Computed values

NiIn2 (P4/mmm); r²SCAN; volume: 19.5 Å³/atom
GaBPSb (I2_12_12_1, no. 24); HSE06; volume: 18.8 Å³/atom
Ti2CO (P-3m1, no. 164); GGA-PBEsol; volume: 9.7 Å³/atom
CaMg5P4 (P-3m1, no. 164); HSE06; volume: 20.4 Å³/atom
NiAu3 (P4/mmm, no. 123), -1.5% biaxial strain in the (001) plane; EAM (force field); volume: 15.5 Å³/atom
Ta2Mo2S7Se (P3m1); HSE06+D3(BJ); volume: 17.7 Å³/atom
LaPdGe2Si (I4mm, no. 107), +1% biaxial strain in the (100) plane; HISS; volume: 19.5 Å³/atom
ordered Ba0.75Ca0.25Te (Cmmm, no. 65); optB88-vdW; volume: 40.9 Å³/atom
NaRuO3 (P21/m); MACE-MPA-0 (machine-learned potential); volume: 12.6 Å³/atom
In4Sn (C2/m, no. 12), +0.75% biaxial strain in the (001) plane; AM05; volume: 26.2 Å³/atom
Hg3Zn2Se5 (R3m); SevenNet-0 (machine-learned potential); volume: 27.8 Å³/atom
NbGe2 (I4/mmm); r2SCAN+SOC; volume: 16.3 Å³/atom
PtAg3 (Pm-3m, no. 221); r²SCAN; volume: 16.6 Å³/atom
A15 Mo3Ir, at 7.5 GPa; HSEsol; volume: 14.5 Å³/atom
MgCdSe2 (P-4m2); GGA-PBEsol; volume: 27.2 Å³/atom
ordered In0.5Ga0.5S (R3m, no. 160), -0.5% uniaxial strain along [0001]; r2SCAN+D3(BJ); volume: 23.8 Å³/atom
ordered AlAs0.75Sb0.25 (Pmm2, no. 25), at 4.5 GPa; GFN1-xTB (tight binding); volume: 21.3 Å³/atom
CeAgGe (P6_3mc, no. 186); PET-OMat-S (machine-learned potential); volume: 23.1 Å³/atom; vs observed: volume = 22.98 Å³/atom (diffraction)
inverse spinel magnesium orthostannate (Imma, no. 74); rigid-ion Morse (force field); volume: 11.6 Å³/atom
SrMg2Bi2 (I4/mmm, no. 139), -1% biaxial strain in the (001) plane; r²SCAN; volume: 30.6 Å³/atom
BaSc2Te4 (Cccm, no. 66); PET-OMAD-S (machine-learned potential); volume: 37.1 Å³/atom
BaSrCd2F8 (Cm); GGA-PBEsol; volume: 16.4 Å³/atom
BaTiAs2O8 (C2/m, no. 12); HSE06; volume: 15.0 Å³/atom
chalcopyrite CuBSe2; r2SCAN+D3(BJ); volume: 16.6 Å³/atom